Computed values

formula & symmetry & case & method & remark & result & experiment \\
\hline
PbGe & F-43m & under biaxial strain of +2.25% in the (110) plane & LDA & - & density of states within about 0.2 eV of the Fermi energy 0.209 states/eV per atom; avg. Fermi velocity v$_{F}$ 7.350 10⁵ m/s & - \\
HfGeSi & Fdd2 & - & GGA-PBEsol & - & volume per atom 17 Å³ per atom & - \\
In$_{2}$Ga$_{2}$SeTe$_{3}$ & Fmm2 & - & RPBE & - & volume per atom 33 Å³ per atom & - \\
TaNbN & P3m1 & - & GGA-PBE & - & formation energy per atom -0.8 eV per atom & - \\
BaSrRu$_{2}$O$_{6}$ & Fm-3m & - & MACE-MPA-0 (machine-learned potential) & - & formation energy per atom -1.9 eV per atom & - \\
TaTi$_{3}$Si$_{2}$Ge$_{2}$ & Pmmm & uniaxial strain ε = +4.5% along [010] & MACE-MPA-0 (machine-learned potential) & - & strain-induced change in total energy 14.21 meV atom⁻¹; applied uniaxial stress (σ > 0 for tension) 6.738 GPa & - \\
TiWN & P3m1 & uniaxial strain ε = -1.5% along [0001] & PET-OMAD-S (machine-learned potential) & - & strain-induced change in total energy 2.625 meV atom⁻¹; applied uniaxial stress (σ > 0 for tension) -4.580 GPa & - \\
PtPdNi2Si4 & Pm & +1.6% biaxial strain in the (010) plane & GGA-PBEsol & doubtful & strain-induced change in total energy 4.016 meV atom⁻¹ & - \\
zinc-blende GaAs & F-43m & -3% uniaxial strain along [001] & GFN1-xTB (tight binding) & - & volume per atom 24 Å³ per atom & unstrained GaAs (F-43m): volume = 22.59 Å³/atom (diffraction) \\
TiPtS$_{2}$Se$_{2}$ & P2/m & - & B3LYP & - & computed lowest direct band-gap energy E$_{dir}$ 1.220 eV & - \\
SnCdSe2 & P4/mmm & +2.4% uniaxial strain along [001], other dimensions held & GGA-PBEsol & - & computed VBM–CBM gap 0.0 eV & - \\
VFeO$_{2}$F$_{2}$ & Pmc2$_{1}$ & - & PBE+U & - & total magnetic moment per atom 0.5 Bohr magnetons per atom & - \\
Bi$_{2}$Se$_{3}$ & - & two-dimensional structure & WC & - & computed VBM–CBM gap 0.8 eV & - \\
TiCu & Pm-3m & using the ScCu cell parameters & GGA-PBE & - & polycrystalline shear modulus in the Voigt-Reuss-Hill approximation 27.14 GPa; Young's modulus (Voigt–Reuss–Hill average) 70.15 GPa; stiffness matrix element C11 75.57 GPa; stiffness matrix element C12 46.66 GPa; stiffness matrix element C44 41.33 GPa; maximum atom-resolved spin moment 0.578 Bohr magnetons & unstrained TiCu (amorphous): Young's modulus = 98.1 GPa \\
InGa3P4 & R3m & +1.2% uniaxial strain along [1-100] & GFN1-xTB (tight binding) & - & strain-induced change in total energy 0.982 meV atom⁻¹; applied uniaxial stress (σ > 0 for tension) 1.141 GPa & - \\
Ba2ZrTiO6 & P4/mmm & +2% uniaxial strain along [001], other dimensions held & HSE06 & - & computed lowest direct band-gap energy E$_{dir}$ 3.697 eV & - \\
V$_{5}$Fe$_{5}$Si$_{6}$ & Amm2 & - & GGA-PBE & - & total magnetic moment per atom 0.4 Bohr magnetons per atom & - \\
MoPdGe & P4/nmm & - & WC & - & density of states within about 0.2 eV of the Fermi energy 0.632 states/eV per atom & - \\
Ti & P6/mmm & - & spline MEAM (force field) & - & energy with respect to the hexagonal close-packed structure -4.91 meV atom⁻¹ & - \\
Sn2HfTiO6 & P4/mmm & - & GGA-PBEsol & - & lattice parameter a 4.017 Å; length of lattice vector c 7.946 Å; volumetric mass density 7.251 g/cm^3; avg. NN distance r$_{NN}$ 2.123 Å & - \\
InNbC$_{2}$ & P6$_{3}$mc & - & GGA-PBE & - & volume per atom 16 Å³ per atom & - \\
TiCo$_{2}$Ag & P4/mmm & - & GGA-PBEsol & - & formation energy per atom 0.0 eV per atom & - \\
LuYGa$_{2}$O$_{6}$ & Imm2 & - & GGA-PBEsol & without LO-TO splitting & highest phonon wavenumber at q = 0 (without LO–TO splitting) 700 cm⁻¹ & - \\
Ba$_{2}$AlTaO$_{6}$ & P4/mmm & under biaxial strain of +1% in the (001) plane & r²SCAN & doubtful & effective mass of electrons 0.45 mₑ & - \\
Sn$_{2}$GeSiO$_{8}$ & Cmmm & - & GGA-PBE & - & effective mass of electrons 0.21 mₑ & - \\
AsTaTe$_{4}$ & Cmmm & under an applied pressure of 0.5 GPa & GGA-PBE & - & lattice parameter a 9.637 Å; b lattice parameter 9.765 Å; length of lattice vector c 3.969 Å; volumetric mass density 6.815 g/cm^3; avg. NN distance r$_{NN}$ 2.787 Å & - \\
Zn2STe & P3m1 & - & LDA & without LO-TO splitting & highest phonon wavenumber at q = 0 (without LO–TO splitting) 312 cm⁻¹ & - \\
TiSiN$_{2}$O & Cc & under an applied pressure of 4 GPa & r²SCAN & - & volume per atom 13 Å³ per atom & - \\
YInOSe & R3m & - & MACE-MPA-0 (machine-learned potential) & - & stiffness matrix element C44 19.74 GPa; VRH Poisson's ratio 0.292; longitudinal acoustic velocity (polycrystalline average) 3.977 km s⁻¹; shear sound speed (polycrystalline) 2.155 km s⁻¹; Debye temperature Θ$_{D}$ from the average sound velocity 250.0 K & - \\
Ag$_{2}$GaAlO$_{4}$ & Pc & - & SevenNet-0 (machine-learned potential) & - & lowest optical-branch frequency at the BZ center (negative for an imaginary mode) 38.67 cm⁻¹ & - \\
K$_{2}$NiSn$_{2}$O$_{6}$ & C222$_{1}$ & - & PBE+U & - & formation energy per atom -1.7 eV per atom & - \\
Ga$_{2}$NAs & R3m & - & r2SCAN+D4 & - & density of states within about 0.2 eV of the Fermi energy 0.144 states/eV per atom & - \\